Computed values

Compound & Space group & measured & Functional & Formation energy [eV atom⁻¹] \\
\hline
orthorhombic Ba2NiGa & Cmcm, #63 & - & DFT-r2SCAN & -0.23 \\
Ag3NbSbO2(PO4)3 & Cc & - & DFT-r2SCAN & -1.88 \\
trigonal TaHS & P-3m1, #164 & - & DFT-r2SCAN & -0.66 \\
trigonal CuZrS2 & P3m1, #156 & - & DFT-r2SCAN & -1.19 \\
monoclinic TlC2O2 & C2/m, #12 & - & r2SCAN+rVV10 & -0.66 \\
Ag2TlSb & P-6m2 & - & DFT-r2SCAN & 0.09 \\
AlB2-type CaGa2 & P6/mmm & CaGa2 (P63/mmc): formation enthalpy = -116 kJ/mol (give or take 0.05, at 298 K, by liquid-gallium solution calorimetry) & DFT-r2SCAN & -0.58 \\
cubic CdTe & - & formation enthalpy = -100.8 kJ/mol (zincblende, 300 K) & DFT-r2SCAN & -0.57 \\
GaAlSb2 & P3m1 & - & DFT-r2SCAN & -0.24 \\
BaNb2WSe6 & P-62m & - & DFT-HSE06 & -1.21 \\
monoclinic Na2CaSiS4 & Pc, #7 & - & r2SCAN+rVV10 & -1.46 \\
tetragonal V5OsSi2 & P-4m2, #115 & - & DFT-r2SCAN & -0.62 \\